First-principles data

Q: What does r2SCAN+rVV10 give for triclinic (NH3OH)C3H2O2N9 in P1?
A: The volume per atom is 9.1 Å³ per atom.
When it is measured, the volume is 9.53 Å³/atom (296 K, diffraction).

Q: What does r2SCAN give for monoclinic Ca5Ni2 in C2/c?
A: The Ca–Ni nearest-neighbor distance is 2.82 angstrom.

Task: estimate the r2SCAN result for tetragonal Ag2InAl2 in P4/mbm.
Answer: volume per atom 18.9 Å³ per atom

Task: estimate the r2SCAN result for tetragonal PrOs4B4 in P4_2/n.
Answer: mean Bader atomic volume of praseodymium 18.4 Å³, mean Bader atomic volume of osmium 16.4 Å³ and mean Bader atomic volume of boron 7.9 Å³